Computed values

Ba2 O6 Sn1 Ti1 [#38], point defect V$_\text{O}^{0}$ (next to 1 Ti), 30-atom cell by PBE (remark: doubtful: the moment doesn't fit the electron count, so bands are partly filled on this k-mesh) → total magnetic moment per cell 0.974 Bohr magnetons, maximum local spin moment 0.392 Bohr magnetons
monoclinic indium monoselenide by PBE+D3(BJ) → reciprocal of the direction-averaged inverse hole effective mass 0.227 m₀; vs experiment: InSe (hexagonal): hole mass = 0.5 m_e (in the basal plane)
anatase hafnium oxide [#141], (110) facet, 5.6 Å film by HSE06@PBE → computed band gap 5.5 eV; vs experiment: bulk HfO2 (monoclinic, P21/c): band gap = 5.7 eV
Al1 In1 Sb2 [#160], point defect Mg$_\text{In}$, 1 in 7 by LDA (remark: doubtful: it includes the strain energy of another functional's geometry) → substitutional energy 0.0 eV
rock-salt ScP [Fm-3m] by r2SCAN → unit-cell parameter a 5.326 Å; vs experiment: a = 5.312 Å (X-ray diffraction)
SrFe$_{2}$As$_{2}$ (Sr-122) [#139], (101) facet, 7.4 Å film by r2SCAN (remark: doubtful) → electronic DOS in a window of about ±0.2 eV centered on the Fermi energy 0.745 states/eV per atom
tetragonal germanium dioxide, (100) facet, 6.6 Å film by PBEsol+D3(BJ) → ionization energy 8.3 eV
TiAlC2 [R-3m], B substituting for C, 1 in 14 by PBE → substitutional energy 0.7 eV